Computed values

PET-OMat-S (machine-learned potential) gives Ag3La3Sb4 in I-43d, #220 a volume of 26.9 Å³/atom.
r²SCAN gives Mn4Ni5 in I4/mmm, #139 (-3% biaxial strain in the (001) plane) (remark: not the ground state; doubtful) a volume of 11.9 Å³/atom.
PET-OMat-S (machine-learned potential) predicts that CdCu2S2Se2Si in C2, #5 has a volume of 21.2 Å³/atom.
HSE gives Ni4Co2AuIn3 in Pm (-0.75% biaxial strain in the (001) plane) (remark: doubtful) a volume of 16.1 Å³/atom.
GGA-PBEsol gives Al5As3NP in R3m, #160 a volume of 19.7 Å³/atom.
PET-MAD-S 1.6+D3(BJ) (machine-learned potential) predicts that C7H5ClO2 in P21 has a volume of 10.4 Å³/atom. Experimentally, it has a volume of 11.10 Å³/atom (298 K, diffraction).
r²SCAN gives AgGa2LaMg in I-4m2, #119 a volume of 21.6 Å³/atom.
GGA-PBEsol predicts that Ta8Nb2Pd in C2/m has a volume of 17.3 Å³/atom.
GGA-PBEsol predicts that LaAg4In in Cmmm has a volume of 21.2 Å³/atom.
HSE06+D3 predicts that AsITe in P2_1/m, #11 has a volume of 33.1 Å³/atom.
DFT-LDA gives SSe2 in P2_1, #4 (at 2 GPa) (remark: doubtful) a volume of 21.4 Å³/atom.
rev-vdW-DF2 gives InSiTe3 in P-31m, #162 (+1% biaxial strain in the (0001) plane) a volume of 31.6 Å³/atom.
MACE-MPA-0 (machine-learned potential) predicts that Sr4WSnO8 in P4/mmm (+1.5% uniaxial strain along [100]) has a volume of 15.2 Å³/atom.
GGA-PBEsol predicts that NbPt2 in Fd-3m, #227 has a volume of 16.2 Å³/atom. As measured, NbPt2 (Immm) has a volume of 15.60 Å³/atom (diffraction).
r²SCAN gives BaCu2Nb2O7 in I4/mmm, #139 a volume of 12.9 Å³/atom.
r²SCAN gives Cu3Ge in I4/mmm, #139 a volume of 12.4 Å³/atom.
HSE gives BiLu2N in P4/nmm, #129 (at 2 GPa) a volume of 21.5 Å³/atom.
MACE-MPA-0 (machine-learned potential) gives Ba2O6TaTi in P4/mmm, #123 a volume of 13.8 Å³/atom.
MACE-MPA-0 (machine-learned potential) gives chalcopyrite AlCuSe2 in I-42d, #122 (-1.5% biaxial strain in the (100) plane) a volume of 22.0 Å³/atom. As measured, unstrained AlCuSe2 (I-42d) has a volume of 21.54 Å³/atom (diffraction).
r²SCAN predicts that Ga2N4ScY in I-4m2, #119 has a volume of 11.6 Å³/atom.
DFT-LDA gives AlCo2Pb2 in P-3m1, #164 a volume of 18.3 Å³/atom.
PET-MAD-S 1.6+D3(BJ) (machine-learned potential) predicts that CS2 in P4_2/mnm, #136 (at 4 GPa) has a volume of 19.7 Å³/atom.
GGA-PBEsol gives CuGa2Hf2Ni3 in P3m1, #156 (+1.5% uniaxial strain along [0001]) a volume of 14.2 Å³/atom.
MACE-MPA-0 (machine-learned potential) gives Ru3NiAl4 in Cmmm (-0.8% uniaxial strain along [001]) a volume of 13.3 Å³/atom.